Simulation summary

When Pt5NiSi3 (Amm2, no. 38) is calculated with PET-OMat-S (machine-learned potential) (remark: without LO-TO splitting), the ω_max(Γ) is 415 cm⁻¹.
When a 2D sheet of 1T-TaS2 (P-3m1, no. 164) (number of layers: 4) is calculated with optB88-vdW, the energy of cleavage is 0.56 J m-2.
We ran PBE on VPtNi (Imm2, no. 44) and found that its E_form is -0.44 eV/atom.
When InGaAl2Se6 (R3, no. 146) is calculated with PET-OMAD-S (machine-learned potential), the E_form is -0.60 eV/atom.
We ran PBE on Th2S3-type Ti2O3 (Pnma, no. 62) (remark: doubtful: it includes the strain energy of another functional's geometry) and found that its E_form is -2.83 eV/atom. In the lab, Ti2O3 (α, R-3c) shows a formation enthalpy of -1520 kJ/mol, or -3.15 eV/atom (298 K).
We ran LDA on a (111)-oriented surface of fluorite-type BaCl2 (4.2 Å slab) and found that its VBM depth below vacuum is 7.23 eV.
We ran PBE on a (001)-oriented surface of orthorhombic LaInO3 (Pnma, no. 62) (8.7 Å slab) and found that its VBM depth below vacuum is 5.46 eV.
We ran RPBE on ReO3-type MoO3 (Pm-3m, no. 221) and found that its volume per atom is 14.1 A^3/atom. Experimentally, MoO3 (Pnma) has a volume of 12.69 Å³/atom (diffraction).
We ran PW91 on YSc2Al3N6 (P2/m, no. 10) (remark: doubtful: it includes the strain energy of another functional's geometry) and found that its YSc5N6–YAl5N6 mixing energy (P2/m endmembers as reference) is 143 meV/atom.
We ran PBE+D3(BJ) on a 2D sheet of GeCrTe3 (R-3, no. 148) (1 monolayer) (remark: doubtful: the gap is so narrow that the bands may be inverted) and found that its average electron effective mass is 0.68 mₑ.
We ran PBEsol on Ca6N2SbAs (Fm-3m, no. 225) and found that its Ca3NSb–Ca3NAs mixing energy (Pm-3m endmembers as reference) is 4.479 meV/atom.
When In3GaAs2Sb2 (Fmm2, no. 42) is calculated with PET-MAD-S 1.6 (machine-learned potential), the E_form is -0.28 eV/atom.